Computed values

Crystal	Space group	Case	Method	Remark	Result	experimental value
SbScSeTe2	-	2D form, uniaxial strain of +0.5% parallel to the shortest primitive vector	HSE	-	theoretical smallest direct gap 1.339 eV	-
magnesium mercury zinc sulfide (Mg2Hg3Zn3S8)	P3m1	(0001) biaxial strain, ε = -1%	HSE06@PBE	-	theoretical electronic band gap 1.24 eV	-
zirconium platinum sulfide (ZrPtS4)	P2/m	ε_[010] = +3%, uniaxial	PET-MAD-S 1.6+D3(BJ) (machine-learned potential)	-	V/N 21.1 Å³ per atom	-
α-Fe	-	-	r²SCAN	-	near-Fermi-level density of states (DOS, window half-width ≈ 0.2 eV) 0.749 states/eV per atom; average band velocity magnitude at EF 4.411 10⁵ m/s; spin polarization P close to the Fermi level -67.59 %; highest spin moment of any atom 2.691 μB	ordered moment 2.2 μB (for Fe, neutron scattering)
indium gallium nitride (InGa2N3)	P6_3mc	ε_[11-20] = +1%, uniaxial	PET-OMat-S (machine-learned potential)	-	strain energy Es 0.923 meV/atom; uniaxial tensile stress (negative in compression) 2.201 GPa	-
lanthanum lutetium scandium oxide (La2LuScO6)	P-6m2	-	GGA-PBEsol	without LO-TO splitting	highest Γ-point phonon frequency 645 cm^-1	-
magnesium zinc oxide (MgZn2O3)	P3m1	(0001) biaxial strain, ε = +1.5%	rigid-ion Morse (force field)	-	strain energy Es 2.399 meV/atom; average in-plane stress (tensile positive) 2.053 GPa	-
sulvanite-type Cu3Se4Ta	P-43m	ε_[111] = +2.4%, uniaxial	PET-OMat-S (machine-learned potential)	-	V/N 23.6 Å³ per atom	-